DFT results

GFN1-xTB (tight binding) run on Mg1 Pb3 Se4 (I4/mmm, No. 139) finished: bulk modulus = 82 GPa
r2SCAN run on quartz-type GeO₂, -2% [0001] uniaxial strain finished: electron effective mass m* = 0.41 mₑ
rVV10 run on C₆H₁₀N₂O₄ (Ibam, No. 72), under an applied pressure of 8 GPa finished: electron effective mass m* = 2.20 mₑ
WC run on Ca1 Co1 Ni3 O8 (R3̄m, No. 166) finished: total magnetic moment per atom = 0.07 μB per atom
r2SCAN run on Ca1 Co1 Fe1 Ge1 Si1 (P4mm, No. 99) finished: calculated band gap Eg = 0.00 eV
SevenNet-l3i5 (machine-learned potential) run on Cl5 Cs2 In1 (P4/mmm, No. 123) finished: bulk modulus = 9 GPa
r2SCAN run on Fe2 Mo1 Pt3 (P4/mmm, No. 123), (001)-plane biaxial strain: -2.4%, cell clamped out of plane finished: total magnetic moment per atom = 1.19 μB per atom
PET-OMat-S (machine-learned potential) run on cubic WO₃, under an applied pressure of 10 GPa finished: V/N = 13.8 Å3/atom; vs expt.: WO3 (P21/c) at ambient pressure: volume 13.24 Å³/atom (diffraction)
r2SCAN run on orthorhombic-I ZrO₂ (Pbca, No. 61), (001) in-plane biaxial strain of +0.8% finished: electron effective mass m* = 1.39 mₑ
WC run on Cu3 Ni4 Zn1 (I4/mmm, No. 139) (remark: doubtful: the average over energy may be far from the value at the Fermi level itself, and can even change the other way) finished: DOS within ~0.2 eV of EF = 1.268 states/eV per atom
PBEsol run on low cristobalite (SiO₂) finished: static εr = 4.0; vs expt.: static permittivity 3.81 (cristobalite, ceramic, microwave frequency)
HSE06 run on Ag1 Ga2 Ta1 (P4/mmm, No. 123), lattice parameters set to TaCuGa₂ values finished: DOS within ~0.2 eV of EF = 0.172 states/eV per atom, average Fermi velocity = 9.452 10⁵ m/s
r2SCAN run on Cr3AgS8 (C2/m) finished: total magnetic moment per atom = 0.26 μB per atom
PBEsol run on ordered In₀.₂₅Ga₀.₇₅As₀.₅P₀.₅ (Pmm2, No. 25) finished: E_f = -0.30 eV/atom
LAK run on O8 P2 Sr1 Zr1 (P3̄m1, No. 164) finished: E_f = -3.12 eV/atom
GW (G0W0@r2SCAN) run on Pd1 Se3 Si1 (C2/m, No. 12), +2% [100] uniaxial strain finished: calculated band gap Eg = 2.06 eV